DFT results

trigonal CH [P-3m1], [11-20]–[1-100] shear strain: +3% / PBE+D3(BJ) / mean nearest-neighbour distance: 1.109 Å / distance from carbon to the closest atom in its first coordination shell: 1.109 Å / maximum distance from C to its first-shell neighbors: 1.109 Å
tetragonal LiOH [P4/nmm], +2% biaxial strain parallel to (001), zero out-of-plane strain / DFT-LDA / calculated lowest direct bandgap: 4.074 eV
tetragonal chalcocite (Cu2S), uniaxially strained by -1% along [110] / r2SCAN+D3(BJ)-ATM / strain energy: 0.341 meV per atom / uniaxial stress σ (positive in tension): -0.743 GPa
HfGe2Si3N8 [C2], -1% biaxial strain in the (001) plane / r2SCAN meta-GGA (remark: doubtful) / hole effective mass (harmonic mean over directions): 1.511 m0
orthorhombic Au2AgGe [Amm2] / DFT (PBEsol) / formation energy: 0.0 eV atom⁻¹
rhombohedral Zn3InAlO6 [R3m] / DFT (PBE) / formation energy: -1.8 eV atom⁻¹
SnSi2C3 [I-4m2], +1.2% biaxial strain in the (001) plane / DFT-LDA / hole effective mass (harmonic mean over directions): 0.469 m0 / strain energy: 3.773 meV per atom / average in-plane stress (tensile positive): 4.294 GPa
monoclinic Pb3Si4C5Ge2 [Cm] / DFT (PBE) / density of states within about 0.4 eV of the Fermi energy: 0.262 states/eV per atom
cubic Fe2Ni [Fd-3m] / DFT (PBE) / atomic volume: 12 Å³/atom
rhombohedral SnPbTe2 [R-3m] / HSE03 / calculated lowest direct bandgap: 0.499 eV
rutile TiO2 [P42/mnm], +1.5% biaxial strain in the (001) plane / PBE0 / calculated lowest direct bandgap: 4.039 eV; vs measured: unstrained TiO2 (rutile, P42/mnm): smallest direct gap = 3.2 eV
monoclinic Sc3AlN4 [Pm] / r2SCAN+D3(BJ) / atomic volume: 12 Å³/atom
delafossite InCuO2 [R-3m] / DFT (PBE) / mass per unit volume: 6.117 g cm⁻³ / mean nearest-neighbour distance: 1.942 Å / cell length a: 3.360 Å / length of lattice vector c: 17.52 Å / ⟨d⟩ from the In site to its 6 NNs: 2.215 Å; vs measured: a = 3.29, c = 17.39 Å (3-layer polytype, powder)
trigonal Hf2Zr4CP5 [P3m1] / SevenNet-0 (machine-learned potential) / formation energy: -1.3 eV atom⁻¹
Ti2PdNiSi2 [P21/m] / PET-OMat-S (machine-learned potential) / formation energy: -0.8 eV atom⁻¹
trigonal MgZnSe2 [P3m1] / r2SCAN+D3(BJ) / atomic volume: 24 Å³/atom
orthorhombic TaPtAl2 [Pmc2_1] / DFT (PBEsol) / cell length a: 4.526 Å / b lattice parameter: 5.672 Å / length of lattice vector c: 4.861 Å / mass per unit volume: 11.44 g cm⁻³ / mean nearest-neighbour distance: 2.710 Å / distance from tantalum to the closest atom in its first coordination shell: 2.739 Å
monoclinic Sr2RuSnO6 [C2/m] / SCAN (remark: doubtful: it includes the strain energy of another functional's geometry) / formation energy: -2.3 eV atom⁻¹
tetragonal TeMoO6 [P4mm] / DFT (PBEsol) (remark: doubtful) / hole effective mass (harmonic mean over directions): 1.455 m0
PbZrO3 [Amm2], +1.5% biaxial strain in the (100) plane / r2SCAN meta-GGA / calculated electronic band gap: 3.1 eV
monoclinic ScGaAl2N4 [Pm] / revPBE / CBM effective mass: 0.32 m0
wurtzite LiF, +2% biaxial strain parallel to (11-20), zero out-of-plane strain / DFT (PBEsol) / minimum optical phonon frequency ω_min at the Γ point (imaginary modes negative): 140.4 cm⁻¹ / orientationally averaged electronic relative permittivity εr,∞: 1.890; vs measured: unstrained LiF (rocksalt, Fm-3m): electronic permittivity = 1.92 (long-wavelength electronic)
cubic GaSb [F-43m], in the unit cell of InSb / LAK / calculated electronic band gap: 0.0 eV; vs measured: unstrained GaSb (sphalerite, F-43m): band gap = 0.72 eV (at Γ)
monoclinic AgGaSeTe [Cc], (001) plane strained biaxially by +1.2% / DFT (PBE) (remark: doubtful: the gap is so narrow that the bands may be inverted) / CBM effective mass: 0.05 m0